TaNbCN (Pmma) by PET-OMat-S (machine-learned potential) -> volume 11 Å³ per atom
ZrNbGe₂O₈ (Immm), external pressure of 5 GPa by PET-OMat-S (machine-learned potential) -> volume 11 Å³ per atom
BiAsTe₃ (Cm) by rVV10 -> volume 34 Å³ per atom
In₃P₂As (P6₃mc) by PET-MAD-S 1.6+D3(BJ) (machine-learned potential) -> volume 26 Å³ per atom
IBrCl₂ (Cm) by PET-OMat-S+D3(BJ) (machine-learned potential) -> volume 34 Å³ per atom
WRuSiGe₃ (Cm) by r2SCAN meta-GGA -> volume 14 Å³ per atom
Ti₂Rh (I4/mmm) by SG4 -> volume 15 Å³ per atom
CdMgSSe (P-4m2) by DFT (PBEsol) -> volume 25 Å³ per atom
ScWF₆ (Fm-3m) by DFT (PBEsol) -> volume 16 Å³ per atom
IrNiCu₄ (P4/mmm) by SCAN+rVV10 -> volume 12 Å³ per atom
6H-silicon carbide, ε_biax = +1.6% in the (0001) plane by WC -> volume 11 Å³ per atom [observed: unstrained SiC (6-layer polytype, P63mc): volume 10.36 Å³/atom (diffraction)]
GaBP₂ (P-4m2), ε_biax = +1.2% in the (110) plane by DFT (PBEsol) -> volume 16 Å³ per atom
aluminum nitride (Fm-3m), ε_biax = -2% in the (110) plane by DFT-LDA -> volume 8 Å³ per atom [observed: unstrained AlN (P63mc): volume 10.43 Å³/atom (diffraction)]
Sr₂CuPdCl₈ (Fmmm) by HSEsol (remark: not the ground state) -> volume 24 Å³ per atom
Ta₃TiRh₂ (P4mm) by DFT-LDA -> volume 16 Å³ per atom
AlPS₂TeSe (P1) by DFT (PBEsol) -> volume 25 Å³ per atom
Sc₆CoNi₃Zn₂ (I4mm), ε_biax = +0.8% in the (001) plane by HSE06 hybrid DFT -> volume 17 Å³ per atom
Ge4SSe2Te (C2/m) by HISS -> volume 23 Å³ per atom
MgHg₂Sn₂Se₅ (R3m) by r2SCAN meta-GGA -> volume 24 Å³ per atom
TiAuAl (P-6m2) by DFT (PBEsol) -> volume 16 Å³ per atom
NaTlCdTe2 (C2/m) by DFT (PBEsol) -> volume 32 Å³ per atom
Ta₂CN (P3m1) by r2SCAN+D3(BJ) -> volume 13 Å³ per atom
TiAu (P4/mmm) by AM05 -> volume 16 Å³ per atom [observed: TiAu (Pm-3m): volume 17.23 Å³/atom (diffraction)]
rhombohedral nickel carbide, ε_biax = +1.2% in the (0001) plane by DFT (PBEsol) -> volume 10 Å³ per atom